Computed values

DFT (PBEsol) run on hexagonal NiRh5 (P-6m2) finished: intraband plasma energy for polarisation parallel to the c axis = 5.848 eV, direction-averaged resistivity scaling figure of merit (ρ0λ) = 4.818 10⁻¹⁶ Ω m², ab-plane ρ × λ = 4.650 10⁻¹⁶ Ω m², ρλ along the c-axis = 5.194 10⁻¹⁶ Ω m², ν (Hill average) = 0.324, polycrystalline longitudinal sound velocity = 5.912 km s⁻¹
DFT (r2SCAN) run on tetragonal CaRuNiGa2 (I-4m2) (remark: doubtful) finished: intraband plasma energy for polarisation parallel to the c axis = 1.043 eV, ρλ along the c-axis = 159.9 10⁻¹⁶ Ω m²
DFT (PBEsol) run on SrAl2H2 (P-3m1) (remark: doubtful) finished: intraband plasma energy for polarisation parallel to the c axis = 1.624 eV, ρλ along the c-axis = 101.1 10⁻¹⁶ Ω m²
DFT (PBEsol) run on delafossite PdCoO2, +0.5% uniaxial deformation along [0001] (remark: doubtful: two programs disagree under PBEsol) finished: intraband plasma energy for polarisation parallel to the c axis = 0.368 eV, ρλ along the c-axis = 1594 10⁻¹⁶ Ω m² [experimental value: PdCoO2 (R-3m): plasma energy 0.285 eV (along c, at room temperature, from a fit to reflectance spectra, on a single crystal)]
DFT (PBEsol) run on tetragonal TaTiMoRh (P4mm) (remark: doubtful) finished: intraband plasma energy for polarisation parallel to the c axis = 2.618 eV
DFT (r2SCAN) run on tetragonal Pt5Al (P4/mmm) (remark: doubtful) finished: intraband plasma energy for polarisation parallel to the c axis = 4.853 eV
DFT (r2SCAN) run on tetragonal BaRhIrSi2 (I-4m2) (remark: doubtful) finished: intraband plasma energy for polarisation parallel to the c axis = 3.999 eV, ρλ along the c-axis = 23.16 10⁻¹⁶ Ω m²
DFT (r2SCAN) run on tetragonal CaYSb (P4/nmm) (remark: doubtful) finished: intraband plasma energy for polarisation parallel to the c axis = 1.484 eV, ρλ along the c-axis = 70.80 10⁻¹⁶ Ω m²